At the rVV10 level, In2Sb2Te5S (#8) shows an E_form of -0.22 eV/atom.

According to LDA, a neutral B vacancy (site 2 of 5) in InB5P3As3 (Cm) (36-atom cell, from the pure elements) (remark: doubtful: it includes the strain energy of another functional's geometry) has a defect formation energy of 0.15 eV.

According to PBEsol, a V_W^{0} center (8-fold site) in PdW4Ta5 (#123) (supercell of 40 atoms) has a D(E) averaged from about 0.4 eV below to about 0.4 eV above EF of 0.832 states/eV per atom.

At the HSE06 level, the (010) face of Mn2La2CGe2 (#12) (4.1 Å thick) shows a D(E) averaged from about 0.2 eV below to about 0.2 eV above EF of 0.411 states/eV per atom, a spin polarization P close to the Fermi level of -9.34 % and a highest spin moment of any atom of 3.257 μB.

According to HSE06, a Ni_Zn center in chalcopyrite ZnSiAs2 (1 out of 8) (remark: doubtful) has a theoretical widest gap in the density of states around EF of 0.795 eV. In experiments on undoped ZnSiAs2 (I-42d), the band gap is 1.7 eV.

According to HSE06, Sn2PbCd2S5 (C2/m) has an E_form of -0.47 eV/atom.

According to HSEsol, Cu4Si (#87) has a volume per atom of 11.5 A^3/atom.

At the PBEsol level, a slab model of the (100) surface of NiS2 (thickness ≈ 9 Å) shows a vacuum work function of 5.18 eV.